DFT results

wurtzite indium(III) antimonide, (101̄0) surface, film thickness 12.2 Å | DFT-PBE | calculated band gap Eg 0.48 eV; vs observed: bulk InSb (cubic, F-43m): band gap = 0.18 eV (300 K)
orthorhombic ordered Ta₀.₅Nb₀.₅C (Pmma), neutral vacant carbon site (VC) (next to 4 Nb and 2 Ta), 32-atom supercell | DFT-PBEsol | average DOS within approximately ±0.4 eV of the Fermi level 0.403 states/eV per atom
WMoGe2Si2 (Cmmm), (010) surface, 16.2 Å film | DFT-PBE | electron work function 4.32 eV
GaAlO3 (R32), Pb substituting for Ga, 1 in 8 | DFT-PBEsol | total spin moment per cell 0.926 μB | highest spin moment of any atom 0.130 μB
rhombohedral ordered In₀.₄Ga₀.₄Al₀.₂N (R3m), neutral vacant indium site (VIn) (site 2 of 2), 40-atom supercell | DFT (LDA) | mean outward NN displacement Δr around the defect 0.098 Å | greatest distance moved by any host atom 0.119 Å
trigonal NbSi₂C₃ (P3m1) | DFT (LDA) | average DOS within approximately ±0.4 eV of the Fermi level 0.308 states/eV per atom
orthorhombic lead monoxide (Pmn2₁), 2D form, 1 layer thick | r2SCAN+rVV10 | electron affinity χ 2.21 eV
trigonal ScInGaN₃ (P3m1) | DFT-PBEsol | calculated largest energy gap near the Fermi level 1.594 eV | calculated occupied-unoccupied gap 1.594 eV
Ni2Pt4Ge3 (Amm2) | DFT-PBE | heat of formation -0.31 eV per atom
monoclinic OsSbSe (P2₁/c) | DFT-PBEsol | unit-cell edge length a 6.382 Å | cell parameter along the b axis 6.307 Å | cell parameter along the c axis 6.425 Å | crystal density 10.91 g/cm³ | average nearest-neighbor distance 2.506 Å | lattice angle β of the conventional cell 113.0 degrees; vs observed: density = 10.89 g/cm³ (arsenopyrite type, 298 K, X-ray density)
delta-AuSn, tin-site antimony (SbSn), 1/16 substitution | BLYP (remark: doubtful: it includes the strain energy of another functional's geometry) | substitution energy 0.11 eV
rhombohedral Co₆PdPtSi₈ (R3) | SevenNet-0 (machine-learned potential) | compression modulus 197 GPa
hexagonal NaAuTe (P6₃/mmc), (112̄0) surface, film thickness 7.1 Å | DFT-PBE | surface energy σ 0.20 J/m^2
CsCl-type LiPd (Pm-3m), Ag substituting for Pd, 1 in 16 | LDA (VWN) | average DOS within approximately ±0.4 eV of the Fermi level 0.295 states/eV per atom
monoclinic ordered Co₂Hf₀.₅Zr₀.₅Si₂ (C2/m) | WC | average DOS within approximately ±0.2 eV of the Fermi level 0.532 states/eV per atom
orthorhombic Hf₂CSi (Pmn2₁), silicon-site bismuth (BiSi), 1/8 substitution | DFT-r2SCAN (remark: doubtful: it includes the strain energy of another functional's geometry) | substitution energy 0.56 eV
InBiBr6, sheet | PBE+D3 | highest zone-center phonon frequency of the computed cell 199.8 cm-1
monoclinic ZrO2 (P21/c), (001) surface, 8.0 Å film | HSE06@PBE | electron affinity χ 2.52 eV; vs observed: ZrO2 (phase not stated): electron affinity = 2.07 eV
rhombohedral Li₃Ga₂ (R3̄m) | r2SCAN+D3(BJ) | volume per atom 14.6 A^3/atom; vs observed: volume = 15.30 Å³/atom (diffraction)
DyTaO4 (P2/c) | DFT-HSE06 (remark: not the ground state) | highest spin moment of any atom 4.937 μB
ordered HfSnSe₂.₅S₁.₅, 2D form | DFT-PBEsol | electron work function 6.07 eV
tungsten disilicide, (110)-oriented film, ca. 11 Å thick, outermost tungsten exchanged for niobium | DFT-PBE | electron work function 3.81 eV
monoclinic Co₃Pd₄ (C2/m) | DFT (LDA) | heat of formation 0.08 eV per atom
Mo3WS4Se4 (R3m) | r2SCAN+D3(BJ) | volume per atom 19.1 A^3/atom